Hf<sub>2</sub>FeCo<sub>3</sub>Si<sub>4</sub> (P-4m2, #115) by r2SCAN → bulk modulus B 205 GPa
FeCr(BO<sub>3</sub>)<sub>2</sub> (R-3, #148) by r²SCAN+U → bulk modulus B 205 GPa
ThScSb (I4/mmm, #139) by r2SCAN → bulk modulus B 84 GPa
BaMn<sub>2</sub>As<sub>2</sub> (I4/mmm, #139) by r2SCAN → bulk modulus B 50 GPa
orthorhombic Cr<sub>2</sub>Mo<sub>3</sub>O<sub>12</sub> (Pbcn, #60) by r²SCAN+U → bulk modulus B 43 GPa [experiment: Cr2Mo3O12 (monoclinic P2_1/a (alpha), P21/c): bulk modulus 28.7 GPa (high-pressure synchrotron powder XRD)]
KNi<sub>2</sub>CoO<sub>6</sub> (Cm, #8) by r²SCAN+rVV10 → bulk modulus B 79 GPa
NaOH (P2<sub>1</sub>/c, #14) by r²SCAN+rVV10 → bulk modulus B 41 GPa
LaPdAuInSb (P4/nmm, #129) by r2SCAN → bulk modulus B 91 GPa
MgZrN<sub>2</sub> (P4/mmm, #123) by r2SCAN → bulk modulus B 217 GPa
Tl2C6S (R-3m) by r²SCAN+rVV10 → bulk modulus B 64 GPa
LiNiZnSi (F-43m, #216) by r2SCAN → bulk modulus B 123 GPa
Rh<sub>3</sub>In<sub>2</sub>S<sub>2</sub> shandite by r2SCAN → bulk modulus B 112 GPa
CrGeO<sub>4</sub> (C2/m, #12) by r²SCAN+U → bulk modulus B 239 GPa
Heusler Ni2MnSn (Fm-3m) by r²SCAN+rVV10 → bulk modulus B 159 GPa
cubic perovskite TlCdF<sub>3</sub> by r2SCAN → bulk modulus B 70 GPa [experiment: bulk modulus 60.9 GPa (adiabatic)]
Ta<sub>3</sub>W<sub>3</sub>Ge<sub>2</sub> (R32, #155) by r2SCAN → bulk modulus B 244 GPa
RbTl2WO3F3 (R3) by r²SCAN+rVV10 → bulk modulus B 41 GPa
SmZn<sub>2</sub>Al<sub>2</sub> (I4/mmm, #139) by PBE → bulk modulus B 80 GPa
MoMnP<sub>2</sub> (P6<sub>3</sub>/mmc, #194), ISPIN = 1 by r2SCAN → bulk modulus B 218 GPa
TiReB<sub>4</sub> (P6<sub>3</sub>mc, #186) by PBE → bulk modulus B 276 GPa
Cs<sub>2</sub>TaBr<sub>4</sub>F<sub>2</sub> (C2/m, #12) by r²SCAN+rVV10 → bulk modulus B 12 GPa
hcp In (P63/mmc), no spin by PBE → bulk modulus B 35 GPa [experiment: In (fct, I4/mmm): bulk modulus 41.1 GPa]
MoMnAs2 (P63/mmc) by r2SCAN → bulk modulus B 104 GPa
NaCd4As3 (P-3m1) by r2SCAN → bulk modulus B 39 GPa
NiAs-type PtSn by PBE → bulk modulus B 128 GPa
TaOsIrBe (F-43m) by r2SCAN → bulk modulus B 287 GPa
Ba2SiP4 (I-42d) by r2SCAN → bulk modulus B 53 GPa
A15 Nb<sub>3</sub>Pb by PBE → bulk modulus B 154 GPa
defect chalcopyrite CdGa<sub>2</sub>S<sub>4</sub> (I-4, #82) by r2SCAN → bulk modulus B 44 GPa
ThAu<sub>2</sub>Ge<sub>2</sub> (C2/m, #12) by r2SCAN → bulk modulus B 105 GPa
LuPdAs (P-62m, #189) by r2SCAN → bulk modulus B 119 GPa
L12 Sc<sub>3</sub>In by r2SCAN → bulk modulus B 66 GPa